TiO2-II [Pbcn], -1.5% uniaxial strain along [001], other dimensions held; SevenNet-l3i5+D3(BJ) (machine-learned potential) (remark: without LO-TO splitting); highest Γ-point phonon frequency: 800 cm^-1; vs expt.: unstrained TiO2 (rutile, P42/mnm): highest zone-centre phonon = 826 cm⁻¹ (Raman)
GaAl6P7 [R3m]; MACE-MPA-0 (machine-learned potential) (remark: without LO-TO splitting); highest Γ-point phonon frequency: 449 cm^-1
ZnHfP2 [R3m]; PET-MAD-S 1.6 (machine-learned potential) (remark: without LO-TO splitting); highest Γ-point phonon frequency: 365 cm^-1
LaSc2BiO6 [R32]; CHGNet 0.3.0 (machine-learned potential) (remark: without LO-TO splitting); highest Γ-point phonon frequency: 652 cm^-1
GaAs, uniaxially strained by -0.8% along [110]; GGA-PBE (remark: without LO-TO splitting); highest Γ-point phonon frequency: 253 cm^-1; vs expt.: unstrained GaAs (F-43m): highest zone-centre phonon = 269 cm⁻¹ (far-infrared ellipsometry)
Nb2Mo3 [I4/mmm]; PET-MAD-S 1.6 (machine-learned potential) (remark: without LO-TO splitting); highest Γ-point phonon frequency: 230 cm^-1
hexagonal TaB2; GGA-PBE (remark: without LO-TO splitting); highest Γ-point phonon frequency: 796 cm^-1
1T-SnSe2, under biaxial strain of +2% in the (0001) plane, other dimensions fixed; LDA (remark: without LO-TO splitting); highest Γ-point phonon frequency: 236 cm^-1
InTe-II, under biaxial strain of -2.4% in the (001) plane; PET-OMat-S (machine-learned potential) (remark: without LO-TO splitting); highest Γ-point phonon frequency: 95 cm^-1
ZrSiO4 [I41/a], on the lattice of ZrGeO4; GGA-PBEsol (remark: without LO-TO splitting); highest Γ-point phonon frequency: 799 cm^-1; vs expt.: unstrained ZrSiO4 (I41/a): highest zone-centre phonon = 887 cm⁻¹ (298 K, Raman)
LaYO3 [P3m1], at 2.5 GPa; GGA-PBEsol (remark: without LO-TO splitting); highest Γ-point phonon frequency: 500 cm^-1
R8 Si, uniaxially strained by +1% along [0001]; PET-OMAD-S (machine-learned potential) (remark: without LO-TO splitting); highest Γ-point phonon frequency: 483 cm^-1; vs expt.: unstrained Si (Fd-3m): highest zone-centre phonon = 520 cm⁻¹ (Raman scattering)
MgAuSn [F-43m], same cell size and shape as MgCuSn; GGA-PBE (remark: without LO-TO splitting); highest Γ-point phonon frequency: 250 cm^-1
ZrSi3C2Ge2 [P3m1]; MACE-MPA-0 (machine-learned potential) (remark: without LO-TO splitting); highest Γ-point phonon frequency: 777 cm^-1
Ga2AlAs3 [P3m1], under biaxial strain of +1.5% in the (0001) plane; GFN1-xTB (tight binding) (remark: without LO-TO splitting); highest Γ-point phonon frequency: 323 cm^-1
Al3AsSb2 [P3m1], under biaxial strain of +1.5% in the (11-20) plane; LDA (remark: without LO-TO splitting); highest Γ-point phonon frequency: 352 cm^-1